At the r²SCAN level, LaHg3Al (space group I4mm, no. 107) (fixed LaZn3Al cell) shows a lowest zone-center optical phonon frequency (negative if imaginary) of 41.44 1/cm.
According to HSE06, KLiCu2Se2 (space group C2/m) has an average volume per atom of 19.9 Å^3/atom.
According to TM, TlGaCl3F3 (space group P1, no. 1) has a mixing enthalpy with respect to R-3 TlGaF6 and R-3 TlGaCl6 of 30.88 meV atom⁻¹.
According to r²SCAN+rVV10, CaZnBr2 (space group R-3m) has an average volume per atom of 39.3 Å^3/atom.
At the HSE06 level, thallium hexafluorophosphate (space group R-3m, no. 166) (-0.8% (0001) biaxial strain) shows a computed bandgap energy of 7.30 eV.
According to GGA-PBEsol, Zr2Sn (space group I4/mcm, no. 140) has a lowest zone-center optical phonon frequency (negative if imaginary) of 72.59 1/cm, a phonon-limited basal-plane resistivity at 300 K of 37.25 μΩ-cm, a phonon resistivity ρ_ph parallel to c at T = 300 K of 17.97 μΩ-cm, an e-ph coupling constant of 0.226 and a mean free path l_e of conduction electrons at 300 K of 8.335 nm.
In the lab, PbS (Fm-3m) at ambient pressure shows a volume of 25.91 Å³/atom (150 K, diffraction). According to LDA, PbS (space group P21/m) (at 1.5 GPa) has an average volume per atom of 25.9 Å^3/atom.
According to r²SCAN+D3(BJ)-ATM, LaLuCu2O2Se2 (space group P4mm, no. 99) has an ε(0) of 19.8.